Mn-Ir-Ga compound MnIrGa (space group P6₃/mmc, No. 194) by r2SCAN → magnetization M 0.0 Bohr magnetons per atom
Y2O2Te (space group P-3m1) by r²SCAN+rVV10 → enthalpy of formation -3.2 eV atom⁻¹
Mn-Co-Ga compound Mn₂Co₃Ga (space group Cmmm, No. 65) by r2SCAN → shear modulus G 100 GPa, elastic modulus (E) 249 GPa
BaCdO₂ (barium cadmium oxide) (space group P4/mmm, No. 123) by r2SCAN → B_0 88 GPa
Ag1 Al1 S4 Si1 (space group I-4, No. 82) by r2SCAN → shear modulus G 20 GPa, elastic modulus (E) 51 GPa
CdTe (cadmium telluride) (space group Im-3, No. 204) by r²SCAN+rVV10 → magnetization M 0.0 Bohr magnetons per atom
(311)-oriented D03 Fe₃Ga surface (space group Fm-3m, No. 225) by r2SCAN → vacuum work function 4.0 eV
Mg2SiO4 (space group P-3m1) by r2SCAN → shear modulus G 74 GPa, elastic modulus (E) 186 GPa [measured: Mg2SiO4 (Pnma): Young's modulus 198 GPa (296 K, from the bulk modulus and Poisson's ratio measured by Chung); Mg2SiO4 (forsterite, Pnma): shear modulus 81 GPa]
Zn₃CoTaN₄ (zinc cobalt tantalum nitride) (space group Cmm2, No. 35) by r2SCAN → enthalpy of formation -0.2 eV atom⁻¹
Cu4 O6 Si1 (space group I-42d, No. 122) by r²SCAN+U → shear modulus G 30 GPa, elastic modulus (E) 83 GPa
Al1 C2 Na1 O6 (space group R-3, No. 148), compare: mixture by LDA against the same mixture relaxed again → LDA decomposition energy (compound minus competing-phase mixture) -122 meV/atom
Sr3BiMnFeTa2O12 (space group Cc), (110) surface by r2SCAN → specific surface energy 1.1 J m⁻²